DFT results

NiFe3N (Pm-3m, #221), Ni-site Pd, 1 of 8 replaced by PBEsol → density of states within about 0.4 eV of the Fermi level 1.143 states/eV per atom, spin polarisation near the Fermi level -37.45 %, net spin moment of the cell 53.73 μB, largest spin moment on one atom 2.020 μB
Co3Ta2Si (P6_3/mmc, #194), Si-site Sb, 1 of 6 replaced by PBEsol → density of states within about 0.4 eV of the Fermi level 0.998 states/eV per atom
HgScRbF6 (P312, #149) by SevenNet-0 (machine-learned potential) → energy of formation -2.85 eV per atom
Fe2Rh4Pt3 (C2/m) by HSE06 (remark: not the ground state) → net moment 1.36 μB per atom
GaTaO4 (C2/m) by HSE06 → shortest distance between two atoms 1.788 Å
Al3CuPd2 (P-3m1, #164), neutral O interstitial, relative to the pure elements, supercell of 36 atoms by N12 (remark: doubtful: it includes the strain energy of another functional's geometry) → defect formation energy -1.21 eV
Co5V2Ta (100) (I4/mmm, #139), 3.6 Å thick film by HSE06 → density of states within about 0.2 eV of the Fermi level 0.682 states/eV per atom
lithium peroxide (010) (Pnma, #62), 9.8 Å thick film by HSE06 → theoretical smallest direct gap 4.288 eV [lab value: bulk LiO (P63/mmc): optical gap 3.0 eV (powder, 295 K, UV/Vis diffuse reflectance)]
In2GaSe2S (P3m1), neutral In vacancy (next to 1 Ga and 3 S), 36-atom cell, from the pure elements by rVV10 → defect formation energy 3.11 eV
Zn2BeMgTe4 (P3m1, #156), neutral antisite Be on the Zn sublattice (site 1 of 2), 32-atom supercell by HSE06 → theoretical widest gap near the Fermi level 2.655 eV, theoretical gap between filled and empty levels 2.655 eV
K2SiAs2 (Ibam), S substituting for As, 1 in 12 by r²SCAN → lattice constant a 7.004 Å, lattice constant b 13.28 Å, lattice constant c 6.325 Å, mean distance from the doped site to its 2 nearest neighbours 2.356 Å, change in volume per atom -0.747 %
MoHfN (P3m1, #156) by HSE06 → density of states within about 0.4 eV of the Fermi level 0.271 states/eV per atom
BaAgZn2 (R3m), (11-20) surface, 4.5 Å film by HSE06 → theoretical band gap 0.00 eV
orthorhombic NbSrO3 by TM → density of states within about 0.4 eV of the Fermi level 0.279 states/eV per atom
Co4LaCaAs4 (101) (P4/mmm, #123), 3.7 Å thick film by HSE06 (remark: doubtful) → work function 4.52 eV
CoK2CsO2 (I4/mmm, #139), Cs-site Ba, 1 of 5 replaced by r²SCAN → substitution energy 0.60 eV
TlGe3SbTe5 (Cm, #8), neutral antisite Sb on the Te sublattice (site 1 of 5), 30-atom supercell by LDA → theoretical widest gap near the Fermi level 0.369 eV, theoretical gap between filled and empty levels 0.000 eV
Hf4ScN4 (001) (I4/m, #87), 6.7 Å thick film by r²SCAN+D3(BJ)-ATM+SOC → work function 2.40 eV
Tl3Cs2Cl5 (010) (C2/m, #12), 9.1 Å thick film by PBEsol → electron affinity 1.42 eV
strontium nickelate (10-10) (P6_3mc, #186), 9.3 Å thick film by HSE06 → theoretical band gap 3.18 eV
Ga7AlN6As2 (P3m1), Zn substituting for Ga (site 4 of 7), 1 in 21 by HSE06 → substitution energy -0.61 eV
Hf3N2O3 (Cmc2_1, #36), N-site S (3-fold site), 1 of 8 replaced by LDA (remark: doubtful: it includes the strain energy of another functional's geometry) → substitution energy 2.26 eV
Sn2AgLa2 (100) (P4/mbm, #127), 7.6 Å thick film by HSE06 → theoretical band gap 0.00 eV
V2NbTa2C5 (I4/mmm), (110) surface, 8.7 Å film by PBEsol → surface energy 1.55 J/m²